Simulation summary

Task: estimate the PET-MAD-S 1.6 (machine-learned potential) result for Sc5Ru4In (space group P4/mmm).
Answer: formation energy per atom -0.63 eV/atom

Q: What does DFT-r2SCAN give for neutral antisite Te on the Si sublattice (site 1 of 2) in La5Si2Te (space group Fmmm) (32-atom supercell) (remark: doubtful: this method may have relaxed the cell to another structure than the given one)?
A: The electronic density of states near the Fermi level (within about 0.4 eV) is 1.081 states/eV per atom.

Task: estimate the r²SCAN+D3(BJ) result for Ti2N (space group P-31m).
Answer: formation energy per atom -1.45 eV/atom
Experiment gives Ti2N (P42/mnm) a formation enthalpy of -397.4 kJ/mol (handbook value quoted as experimental).

Task: estimate the DFT-r2SCAN result for neutral antisite Al on the Nb sublattice in NbWAlC (space group P-3m1) (32-atom supercell).
Answer: electronic density of states near the Fermi level (within about 0.4 eV) 0.376 states/eV per atom

Q: What does SevenNet-l3i5 (machine-learned potential) give for Fe8CoRhPt2 (space group C2/m)?
A: The formation energy per atom is -0.18 eV/atom.

Q: What does DFT-HSE06 give for a Cd-on-Cu substitution in YCu2Zn3 (space group P6/mmm) (site fraction 1/12)?
A: The electronic density of states near the Fermi level (within about 0.4 eV) is 0.377 states/eV per atom.

Task: estimate the r²SCAN+rVV10 result for WMo2O6 (space group P42/mnm).
Answer: electronic density of states near the Fermi level (within about 0.4 eV) 0.344 states/eV per atom

Q: What does DFT-r2SCAN give for a Cd-on-Sn substitution (6-fold site) in CaSn2 (space group R-3m) (site fraction 1/16)?
A: The electronic density of states near the Fermi level (within about 0.4 eV) is 0.158 states/eV per atom.

Q: What does B1WC give for ZrFe2Sn (space group Fm-3m)?
A: The computed energy gap is 1.40 eV.

Task: estimate the DFT-HSE06 result for an Y2S3(0 1 0) slab (space group Pnma) (3.8 Å thick film).
Answer: ionization potential 7.14 eV

Task: estimate the DFT-PBEsol result for Sr2PdAu5Ga2 (space group P4mm) (remark: doubtful: the cell and its end members may not have kept one structure).
Answer: alloy formation enthalpy from the P4/nmm parent compounds SrAu3Ga and SrPd3Ga 2.102 meV atom⁻¹

Q: What does AM05 give for a LaZrSi(1 0 0) slab (space group P4/nmm) (6.4 Å thick film)?
A: The WF is 2.64 eV.